* Al₄Rh₂Ru in Cmmm: DFT-PBEsol atomic volume 14.6 Å³/atom
* Al₆Co₄NbTa in I4/mmm, biaxially strained by -0.5% in the (100) plane: DFT-r2SCAN c-axis lattice parameter 19.32 Å, ρ 7.196 g/cm3, mean nearest-neighbour distance 2.500 Å, shortest Co–neighbor distance in the first coordination shell 2.430 Å, longest Co–X distance (X = first-shell neighbor) 2.461 Å, lattice strain Δd/d0 of the (100) planes 0.387 %
* AlScN₂ in R3m, at 12 GPa: DFT-PBEsol lowest optical phonon frequency at Γ (imaginary shown as negative) 147.3 1/cm, orientation-averaged phonon thermal conductivity at room temperature 76.34 W m-1 K-1, lattice thermal conductivity perpendicular to the c axis at room temperature 93.08 W m-1 K-1, c-axis κ_lat at room temperature 42.84 W m-1 K-1, average κL at room temperature (isotopically pure) 76.39 W m-1 K-1
* ZnHg₂MgTe₄ in I4̄2m: PET-OMat-S (machine-learned potential) bulk modulus 36 GPa
* Al₂GaScN₄ in Cmmm, uniaxial strain ε = -0.75% along [100]: DFT-r2SCAN atomic volume 9.3 Å³/atom
* CaBa₄Te₅ in R3̄m: DFT (LDA) calculated bandgap energy 1.89 eV
* GaFrS₂ in C2/c: r²SCAN+rVV10 hole conductivity effective mass (directional harmonic mean) 2.268 m_e
* RuWTa₂ in Fm3̄m: LDA+SOC atomic volume 15.7 Å³/atom
* SrCdSi in P63/mmc: SCAN density of electronic states g(E) within roughly 0.2 eV on either side of the Fermi level 0.186 states/eV per atom
* CdMgTeS in Cm: PET-MAD-S 1.6 (machine-learned potential) E_mix (ref. MgCdS₂ and MgCdTe₂, both Cm) 15.85 meV per atom
* CuFeC₅N₆O in I4mm: WC magnetic moment 0.07 Bohr magnetons per atom
* Ag₅W in R32: TASK (remark: doubtful: the cells may be in different spin or electronic states, so their differences needn't come from the stated change) density of electronic states g(E) within roughly 0.2 eV on either side of the Fermi level 0.830 states/eV per atom
* ScRbO₂ in P6₃/mmc, uniaxial strain ε = +2% along [11̄00]: DFT-HSE06 atomic volume 14.8 Å³/atom [measured: unstrained ScRbO2 (P63/mmc): volume 14.63 Å³/atom (diffraction)]
* GaZn₄Si in Pmmm: SG4 density of electronic states g(E) within roughly 0.2 eV on either side of the Fermi level 0.314 states/eV per atom
* Zn₂Be₂Te₃S in Pm: DFT-PBEsol (remark: doubtful) ε(0) 10.5
* SrRhGa in P4/nmm, -0.75% biaxial strain in the (001) plane: MACE-MPA-0 (machine-learned potential) (remark: without LO-TO splitting) highest phonon wavenumber at q = 0 (without LO–TO splitting) 211 1/cm